AlCo5Ni4 (P3m1) by r²SCAN -> volume 10.9 Å³ per atom
Al2 Ir2 Mn1 Rh1 Zr2 (P-4m2) by HSE06 -> volume 15.1 Å³ per atom
Ir6LiAl5 (Cmmm) by GGA-PBEsol -> volume 13.1 Å³ per atom
rhombohedral bismuth(III) selenide, uniaxial [11-20] strain of -1% by HSE06+D3 -> volume 29.0 Å³ per atom [experimental value: unstrained Bi2Se3 (R-3m): volume = 28.38 Å³/atom (diffraction)]
Bi2 Pd1 Pt1 Tm2 (P-4m2) by r²SCAN -> volume 24.9 Å³ per atom
Ir2 Ta1 (P6422) by LAK -> volume 16.1 Å³ per atom
Co8 Sn1 (I4/mmm), without spin polarization by GGA-PBEsol -> volume 10.9 Å³ per atom
Pd1 Ru1 Sc2 (Fm-3m) by HSE06 -> volume 16.9 Å³ per atom
Sn3Si6C (Imm2), -0.5% biaxial strain in the (001) plane by r²SCAN -> volume 21.6 Å³ per atom
FeSi2 (Fm-3m), +1% biaxial strain in the (111) plane by GGA-PBEsol -> volume 12.9 Å³ per atom [experimental value: unstrained FeSi2 (P4/mmm): volume = 12.88 Å³/atom (diffraction)]
Cr1 Rh1 (Pmma) by GGA-PBEsol -> volume 12.4 Å³ per atom
Co1 Ru9 (P-6m2) by PET-OMat-S (machine-learned potential) -> volume 13.5 Å³ per atom
As3 Nb4 P1 Rh4 (Pm) by PET-OMat-S (machine-learned potential) -> volume 15.4 Å³ per atom
Hg1 Se3 Te1 Zn3 (R3m) by r²SCAN -> volume 25.8 Å³ per atom
AgCuS (Cmcm), -1% biaxial strain in the (001) plane by GGA-PBEsol -> volume 17.4 Å³ per atom [experimental value: unstrained AgCuS (Cmcm): volume = 18.00 Å³/atom (diffraction)]
CaF2 (Fm-3m), +1.5% biaxial strain in the (110) plane by SCAN+rVV10 -> volume 13.5 Å³ per atom [experimental value: unstrained CaF2 (Fm-3m): volume = 13.50 Å³/atom (100 K, diffraction)]